| Formula | Symmetry | Case | experimental value | Theory | Average volume per atom [A^3/atom] |
|---|---|---|---|---|---|
| TaTiRu6 | P4/mmm, no. 123 | - | - | PET-OMAD-S (machine-learned potential) | 14 |
| IBrCl2 | P-1 | - | - | vdW-DF3-opt2 | 31 |
| BaMg2Cu2 | I4/mmm, no. 139 | - | - | PET-OMat-S (machine-learned potential) | 24 |
| TiPtPd2 | Cmcm, no. 63 | - | - | SevenNet-0 (machine-learned potential) | 15 |
| GeF4 | I-43m, no. 217 | external pressure of 1 GPa | GeF4 (I-43m) at ambient pressure: volume 16.50 Å³/atom (diffraction) | vdW-DF3-opt1 | 14 |
| LaYTl2Te2S2 | P2/m, no. 10 | - | - | BEEF-vdW | 34 |
| LiNCO | R-3, no. 148 | - | - | AM05 | 14 |
| Mg2LaTaO6 | R-3 | - | - | r2SCAN | 13 |
| KSbO2 | C2/c | - | - | PBEsol | 19 |
| Sc2InAlGa2N6 | Pm, no. 6 | - | - | r2SCAN | 10 |
| Mg4Sn3GeSb8 | P1 | - | - | HSE06 | 34 |
| CrB-type NbB | - | -1.6% biaxial strain parallel to (001) | unstrained NbB (Cmcm): volume 11.39 Å³/atom (diffraction) | r2SCAN+D3(BJ) | 11 |
| TiNbC | Cm, no. 8 | - | - | PBEsol | 13 |
| Al3As2Sb | Imm2, no. 44 | - | - | SCAN+rVV10 | 25 |
| Hg3Ga3TeSe2I3 | P31m | - | - | HSE06+D3 | 32 |
| ordered W0.8Mo0.2 | P-1, no. 2 | - | - | vdW-DF2 | 17 |